Calculated properties

We ran PBEsol+SOC on VWB2 in Amm2 (at 10 GPa) and found that its theoretical band-gap energy is 0.00 eV.
We ran LDA on Ba4AsTe2I in I4/mmm and found that its effective mass of electrons is 0.29 mₑ.
When ZrAg5Ga in P4/mmm is calculated with GGA-PBEsol, the heat of formation is 0.12 eV per atom.
We ran r²SCAN on RuIr3 in Pm-3m and found that its cell volume per atom is 14.0 Å³/atom.
When germanium tetrafluoride (GeF4) in I-43m is calculated with vdW-DF-cx (remark: without LO-TO splitting), the ω_max(Γ) is 703 cm-1.
We ran vdW-DF-C09 on Mn3SnGe2 in P6/mmm and found that its magnetic moment is 0.97 μB/atom.
When Sc2HfO in P63/mmc is calculated with GGA-PBEsol, the heat of formation is -1.54 eV per atom.
Measurements on ZrN (Fm-3m) find a volume of 11.99 Å³/atom (diffraction). When rock-salt zirconium nitride in Fm-3m is calculated with GGA-PBEsol, the cell volume per atom is 11.8 Å³/atom.
We ran LDA on wurtzite beryllium selenide in P6_3mc and found that its cell volume per atom is 16.5 Å³/atom.
We ran MACE-MPA-0 (machine-learned potential) on ordered In0.6Al0.4P0.4As0.6 in R3m (using the In3Ga2P2As3 cell parameters) (remark: without LO-TO splitting) and found that its ω_max(Γ) is 399 cm-1.
When AlB3Sb3As in Pm is calculated with LDA, the DOS near E_F (about ±0.4 eV) is 0.108 states/eV per atom.
When LaGaSe2 in Pmc2_1 is calculated with GGA-PBEsol, the θ_D^el is 284.6 K.
We ran HSE on Ca2Au4ZnGaIn2 in C222 and found that its heat of formation is -0.50 eV per atom.
We ran GGA-PBEsol on TiNb4CN4 in P3m1 (remark: without LO-TO splitting) and found that its ω_max(Γ) is 684 cm-1.
We ran r²SCAN on MnAlF5 in Immm (+2.4% biaxial strain in the (100) plane) and found that its wavenumber of the lowest-lying optical phonon at the Brillouin zone centre (negative if imaginary) is 82.04 cm-1.
When Mg2Zn5Se7 in R3m is calculated with GGA-PBEsol, the cell volume per atom is 23.4 Å³/atom.